Computed values

r2SCAN+rVV10 run on Nb2SeS3 (P-3m1) finished: cell volume per atom = 20 Å^3/atom
MACE-MPA-0+D3(BJ) (machine-learned potential) run on Cd2Hg2SeS3 (C2) finished: cell volume per atom = 27 Å^3/atom
GGA-PBEsol run on Au3Zn2Al (Cmmm), at 2.5 GPa finished: cell volume per atom = 15 Å^3/atom
DFT-LDA run on AgAlGeSe4 (I-4) finished: cell volume per atom = 24 Å^3/atom
r2SCAN+D3(BJ) run on GaSF (P3m1) finished: cell volume per atom = 19 Å^3/atom
PET-OMAD-S+D3(BJ) (machine-learned potential) run on BeZn3Se4 (P3m1) finished: cell volume per atom = 20 Å^3/atom
GGA-PBEsol run on lithium disulfide (P-6m2) finished: cell volume per atom = 16 Å^3/atom
GGA-PBEsol run on Cd5MgS4TeSe (Pm) finished: cell volume per atom = 26 Å^3/atom
GGA-PBEsol run on W2Al (I4/mcm) finished: cell volume per atom = 15 Å^3/atom
HSE06+D3(BJ) run on ScSiSe3 (R-3) finished: cell volume per atom = 23 Å^3/atom
PET-MAD-S 1.6 (machine-learned potential) run on NiAs-type ScTe (P63/mmc) finished: cell volume per atom = 26 Å^3/atom
PET-OMat-S (machine-learned potential) run on Y4Au3Li (P4/mmm) finished: cell volume per atom = 24 Å^3/atom
WC run on Cs4Na2Li2TeSe3 (Fmm2), at 6 GPa finished: cell volume per atom = 27 Å^3/atom
AM05 run on Zr2ZnAl (I4/mmm) finished: cell volume per atom = 18 Å^3/atom
r2SCAN+rVV10 run on Sr2Ni4Si3Ge (Amm2) finished: cell volume per atom = 17 Å^3/atom
HSE run on TaW3Mo4 (Pmmm), +1.5% biaxial strain in the (100) plane finished: cell volume per atom = 16 Å^3/atom
r2SCAN+D3(BJ)-ATM run on Sr2ZrTiO6 (C2/m), -1.6% biaxial strain in the (001) plane finished: cell volume per atom = 13 Å^3/atom
HSE run on NiO (R-3m) finished: cell volume per atom = 9 Å^3/atom; vs lab value: NiO (Fm-3m): volume 9.11 Å³/atom (diffraction)
r2SCAN+D3(BJ)-ATM run on Ca2ThTe3S (Amm2) finished: cell volume per atom = 34 Å^3/atom
r²SCAN run on Ga3Al3P5As (P3m1) finished: cell volume per atom = 21 Å^3/atom
SCAN run on Mg2Zn2S3Se (P3m1) finished: cell volume per atom = 22 Å^3/atom
HSE run on ZnCd4S2Se3 (R3m), +2% biaxial strain in the (0001) plane finished: cell volume per atom = 27 Å^3/atom
HSEsol+SOC run on TiNbVBi (I4/mmm) finished: cell volume per atom = 17 Å^3/atom
r²SCAN run on Cd4SSeTe2 (I-42m) finished: cell volume per atom = 31 Å^3/atom
r2SCAN+rVV10 run on SiSSe (Ima2), +1% biaxial strain in the (010) plane (remark: doubtful: it relaxed to a cell whose proportions differ from the given one's by over 8%) finished: cell volume per atom = 27 Å^3/atom
r²SCAN run on BaCa2SeO6 (R-3), -1% biaxial strain in the (0001) plane finished: cell volume per atom = 14 Å^3/atom
PET-OMat-S (machine-learned potential) run on CuAu (P6/mmm) finished: cell volume per atom = 17 Å^3/atom; vs lab value: CuAu (P4/mmm): volume 14.39 Å³/atom (diffraction)
GGA-PBEsol run on Cd5S2Se2Te (R3m) finished: cell volume per atom = 22 Å^3/atom
r²SCAN run on LaIrIn3 (I4mm) (remark: doubtful: it relaxed to a cell whose proportions differ from the given one's by over 8%) finished: cell volume per atom = 25 Å^3/atom
HSE12s run on Ta6NiPt3 (Amm2), -1.5% biaxial strain in the (100) plane finished: cell volume per atom = 16 Å^3/atom
GAM run on V6WSi (Pm-3) finished: cell volume per atom = 13 Å^3/atom
HSE run on AgY2ScC (P4/mmm) finished: cell volume per atom = 22 Å^3/atom